At the r²SCAN level, La2CN2O2 [P-3m1] shows an average volume per atom of 16.6 A^3/atom. At the r²SCAN level, monoclinic Ti4MoWAl6 [C2/m] shows an average volume per atom of 15.6 A^3/atom. At the MACE-MPA-0+D3(BJ) (machine-learned potential) level, trigonal SnZr2S3Se3 [P3m1] shows an average volume per atom of 23.4 A^3/atom. According to r²SCAN, hexagonal LuAuGe [P6_3mc] (-2% uniaxial strain parallel to [1-100]) has an average volume per atom of 19.8 A^3/atom. Measurements on unstrained LuAuGe (P63mc) find a volume of 19.68 Å³/atom (diffraction).